First-principles data

SnSeTe, isolated sheet / WC (remark: doubtful) / density of states within about 0.2 eV of the Fermi level: 0.145 states/eV per atom
VSeTe, isolated sheet, +1% biaxial strain in its plane / r²SCAN / electron affinity: 5.1 eV
KV<sub>2</sub>O<sub>5</sub> (Pmmn) / MACE-MPA-0 (machine-learned potential) (remark: without LO-TO splitting) / highest zone-center phonon: 965 cm-1
vanadium dioxide (Pmc2<sub>1</sub>), +3% biaxial strain in the (001) plane / GGA-PBE (remark: not the ground state; doubtful: the gap is so narrow that the bands may be crossed or inverted) / calculated smallest direct gap: 0.205 eV
MnZnOTe (P3m1), +2% biaxial strain in the (0001) plane / HSE / magnetic moment: 1.3 μB/atom
anduoite (ruthenium diarsenide), +1% biaxial strain in the (001) plane / r²SCAN (remark: doubtful) / hole mass (harmonic mean over directions): 0.300 m_e
Ge<sub>6</sub>SSe<sub>2</sub>Te<sub>3</sub> (C2), -0.5% biaxial strain in the (001) plane / MACE-MPA-0 (machine-learned potential) / energy relative to the unstrained cell: 0.170 meV/atom / mean in-plane stress, positive in tension: -0.214 GPa
vanadium diselenide (P-3m1), +4.5% shear strain between [11-20] and [1-100] / PBE+D3(BJ) / density of states within about 0.4 eV of the Fermi level: 0.634 states/eV per atom / largest spin moment on one atom: 0.513 μB / shear stress: 2.543 GPa
YFe<sub>5</sub> (P6/mmm) / MACE-MPA-0 (machine-learned potential) / volume: 15 Å³/atom [measured: volume 13.90 Å³/atom (diffraction)]
double perovskite cesium sodium indium chloride / optB88-vdW / volume: 29 Å³/atom
CdSc<sub>2</sub>O<sub>4</sub> (Fd-3m) / MACE-MPA-0 (machine-learned potential) / longitudinal speed of sound in a polycrystal: 6.484 km/s / transverse speed of sound in a polycrystal: 3.258 km/s / elastic Debye temperature: 459.1 K
double perovskite Ba<sub>2</sub>LuRuO<sub>6</sub> / r²SCAN (remark: not the ground state) / magnetic moment: 0.3 μB/atom
EuFe<sub>2</sub>PAs (I4mm), -0.8% uniaxial strain along [100] / r²SCAN+rVV10 (remark: doubtful) / density of states within about 0.2 eV of the Fermi level: 0.835 states/eV per atom / spin polarisation near the Fermi level: 27.59 %
TiSSe (P2/m), on the lattice of HfSSe / PBE+D3(BJ) (remark: doubtful) / density of states within about 0.2 eV of the Fermi level: 0.175 states/eV per atom
La<sub>2</sub>MnAlO<sub>6</sub> (P4/mmm), at 5 GPa / GGA-PBEsol / volume: 11 Å³/atom
HfPtSe4 (C2/m), on the lattice of TiPtSe4 / r²SCAN+rVV10 / density of states within about 0.2 eV of the Fermi level: 0.072 states/eV per atom
TaSF<sub>2</sub> (P4/mmm) / PET-MAD-S 1.6 (machine-learned potential) / lowest optical phonon at the zone centre (negative if imaginary): 150.9 cm⁻¹
WMoSe<sub>4</sub>, isolated sheet, +2% biaxial strain in its plane / GFN1-xTB (tight binding) / lowest optical phonon at the zone centre (negative if imaginary): 85.04 cm⁻¹
TaNiGe<sub>2</sub> (I4/mmm) / GGA-PBEsol / density of states within about 0.2 eV of the Fermi level: 0.837 states/eV per atom / mean Fermi velocity: 2.828 10⁵ m/s
FeO (I-4m2), at 3 GPa / LDA (remark: doubtful) / density of states within about 0.4 eV of the Fermi level: 1.056 states/eV per atom / largest spin moment on one atom: 2.065 μB [measured: FeO (Fm-3m): ordered moment 4.03 μB (for Fe, for the composition Fe₀.₉₉O, at 8 K, by neutron diffraction, on a powder)]
Rb2K3Cl5 (C2/m) / SevenNet-0+D3(BJ) (machine-learned potential) / lowest optical phonon at the zone centre (negative if imaginary): 64.72 cm⁻¹
HfGeSi<sub>2</sub>O<sub>8</sub> (Pm) / GW (G0W0@PBE) / calculated band gap: 4.0 eV
GdPd<sub>2</sub>P<sub>2</sub> (I4/mmm), on the lattice of CaPd2P2 / PET-OMat-S (machine-learned potential) / lowest optical phonon at the zone centre (negative if imaginary): 66.31 cm⁻¹
ceria (CeO2) (Fm-3m), -2% biaxial strain in the (111) plane / LDA (remark: doubtful) / hole mass (harmonic mean over directions): 1.320 m_e
MgGeN2 (R3m) / PET-MAD-S 1.6 (machine-learned potential) / lowest optical phonon at the zone centre (negative if imaginary): 172.0 cm⁻¹
B2 ZrRu (Pm-3m), +2.4% biaxial strain in the (001) plane, other dimensions held / GGA-PBEsol / mean distance to the nearest neighbour: 2.844 Å / shortest distance from Ru to its first shell of neighbours: 2.844 Å / longest distance from Ru to its first shell of neighbours: 2.844 Å
MgHg<sub>2</sub>CoO<sub>4</sub> (Cm) / HSEsol / magnetic moment: 0.0 μB/atom
SiSSe (P3m1) / optB88-vdW / bulk modulus: 43 GPa
aluminum tantalate (Cmmm) / GGA-PBE / calculated smallest direct gap: 1.945 eV
YHg (Pm-3m), -1% biaxial strain in the (001) plane / LDA (VWN) / density of states within about 0.2 eV of the Fermi level: 1.202 states/eV per atom / mean Fermi velocity: 3.117 10⁵ m/s
yttrium tantalate (P-4m2), at 12 GPa / GGA-PBEsol / change in volume: -5.379 %
double perovskite cesium silver antimony chloride (Fm-3m) / PBE+D3 / calculated band gap: 1.4 eV